Calculated properties

Within DFT (LDA), trigonal Zr₂HfS₆ (space group P-3m1, no. 164) ((0001) biaxial strain, ε = -4.5%) is found to have a ΔE vs. the undeformed cell of 49.02 meV per atom and an avg. in-plane stress (+ = tension) of -4.446 GPa. hcp Lu ((0001) biaxial strain, ε = +1%) was studied in DFT-PBEsol, where its mean atomic volume equals 28.0 Å3/atom. In experiments on unstrained Lu (P63/mmc), the volume is 29.69 Å³/atom (diffraction). Within DFT-PBE, orthorhombic MnHfSi₂ (space group Immm, no. 71) is found to have a mean atomic volume of 14.3 Å3/atom. Within DFT-HSE06, tetragonal InTlTe₂ is found to have a calculated direct band gap of 1.203 eV. Within SevenNet-0 (machine-learned potential), trigonal MoHf₂N₃ (space group P-3m1, no. 164) is found to have a K0 of 270 GPa. Ca2YMn3O8 (space group P4/mmm) was studied in PBE+U, where its a-axis lattice constant equals 3.848 Å and its unit cell dimension c equals 11.77 Å. tetragonal Hg₂ZnCdTe₄ (space group P-42m, no. 111) (under uniaxial strain of +3% in the [001] direction) was studied in DFT (LDA), where its ΔE vs. the undeformed cell equals 2.583 meV per atom and its tension-positive uniaxial stress equals 0.910 GPa. Within DFT-PBE, Zr2CSi (space group Pmmn) (at 12 GPa) is found to have an a-axis lattice constant of 3.243 Å, a lattice parameter b of 5.016 Å, a unit cell dimension c of 7.443 Å, a theoretical density of 6.104 g/cc, an average nearest-neighbour interatomic distance of 2.334 Å and a d_avg (Zr site to first-shell neighbours) of 2.349 Å.